Computed values

## Ni3 O6 Te1 (space group R3, No. 146)
PBE+U results
cell parameter a: 5.166 Å
c: 13.94 Å
experiment: a = 5.11, c = 13.74 Å (trigonal (rhombohedral lattice), corundum-related, 300 K, hexagonal setting, X-ray diffraction)

## Al8 Ba1 Zr1 (space group C2/m, No. 12), uniaxial strain ∥ [010]: +2.4%
r2SCAN results
cell parameter a: 11.77 Å
lattice parameter b: 4.692 Å
c: 8.080 Å
crystal density: 3.530 g/cm³
mean nearest-neighbor separation: 2.706 Å
shortest Al nearest-neighbour distance: 2.580 Å

## Mn1 Si2 Tb1 (space group Pnma, No. 62)
PBE results
cell parameter a: 6.669 Å
lattice parameter b: 6.091 Å
c: 6.598 Å

## HfTiC2 (space group P4/mmm)
PBE results
cell parameter a: 3.193 Å
c: 4.500 Å
crystal density: 9.060 g/cm³
mean nearest-neighbor separation: 2.250 Å

## Tm3Ni3Pb4 (space group I-43d)
PBE results
cell parameter a: 9.622 Å

## S1 Se1 Zn2 (space group P4̄m2, No. 115), P4̄m2 ordered phase, 33% dissimilar pairs
PBEsol results
cell parameter a: 3.890 Å
c: 10.98 Å
crystal density: 4.831 g/cm³
mean nearest-neighbor separation: 2.370 Å

## perovskite BaZrS₃ (space group Pnma, No. 62), +1.5% (010) biaxial strain
PBEsol results
cell parameter a: 7.188 Å
lattice parameter b: 9.842 Å
c: 7.054 Å
crystal density: 4.322 g/cm³
mean nearest-neighbor separation: 2.657 Å
shortest Ba nearest-neighbour distance: 3.156 Å
experiment: BaZrS3 (Pnma): a = 7.06, b = 9.981, c = 7.025 Å (on the paper's own axes)

## In1 Mn1 O3 (space group P6₃/mmc, No. 194), -0.8% (0001) biaxial strain
PBEsol results
remark: not the ground state
cell parameter a: 3.339 Å
c: 11.83 Å
crystal density: 6.329 g/cm³
mean nearest-neighbor separation: 1.979 Å
shortest O nearest-neighbour distance: 1.928 Å
distance from O to its farthest first-shell neighbor: 1.928 Å

## Mo1 S2 Se4 Sn2 (space group P3̄m1, No. 164), pressurized to 4.5 GPa
rev-vdW-DF2 results
cell parameter a: 3.591 Å
c: 16.92 Å
crystal density: 6.270 g/cm³
mean nearest-neighbor separation: 2.592 Å
shortest Sn nearest-neighbour distance: 2.565 Å
distance from Sn to its farthest first-shell neighbor: 2.660 Å

## Ag2 Cu1 Sn1 (space group Pm, No. 6)
PBE results
cell parameter a: 5.993 Å
lattice parameter b: 4.682 Å
c: 10.22 Å
crystal density: 9.222 g/cm³
mean nearest-neighbor separation: 2.832 Å
β (conventional cell): 90.28 °

## Al1 Co1 (space group Cm, No. 8), +1% (010) biaxial strain
PBEsol results
cell parameter a: 8.957 Å
lattice parameter b: 2.686 Å
c: 6.261 Å
crystal density: 5.973 g/cm³
mean nearest-neighbor separation: 2.439 Å
shortest Co nearest-neighbour distance: 2.418 Å
experiment: unstrained Al1 Co1 (Pm-3m): density = 6.04 g/cm³ (given as specific gravity)

## Co4GeSi3 (space group R3)
PBE results
cell parameter a: 6.336 Å
c: 7.818 Å
crystal density: 7.197 g/cm³
mean nearest-neighbor separation: 2.338 Å
shortest Co nearest-neighbour distance: 2.326 Å
distance from Co to its farthest first-shell neighbor: 2.798 Å

## Co1 Li6 Pb2 (space group P6̄2m, No. 189)
PBEsol results
cell parameter a: 7.975 Å
c: 2.938 Å
crystal density: 5.284 g/cm³
mean nearest-neighbor separation: 2.736 Å

## Ba1 O6 Pb1 Ti2 (space group Pmm2, No. 25), uniaxial strain ∥ [001]: -1%
PBEsol results
cell parameter a: 3.936 Å
lattice parameter b: 7.859 Å
c: 4.062 Å
crystal density: 7.086 g/cm³
mean nearest-neighbor separation: 2.043 Å
shortest Pb nearest-neighbour distance: 2.529 Å

## MnCo7 (space group Cmm2), +2% uniaxial strain along [100]
PBE results
cell parameter a: 5.066 Å
lattice parameter b: 8.171 Å
c: 4.296 Å
crystal density: 8.730 g/cm³
mean nearest-neighbor separation: 2.468 Å
shortest Mn nearest-neighbour distance: 2.487 Å

## Co6 Nb1 Ti1 (space group P4/mmm, No. 123), uniaxial strain ∥ [001]: -1%
PBEsol results
cell parameter a: 3.569 Å
c: 7.020 Å
crystal density: 9.179 g/cm³
mean nearest-neighbor separation: 2.492 Å
shortest Ti nearest-neighbour distance: 2.482 Å
distance from Ti to its farthest first-shell neighbor: 2.524 Å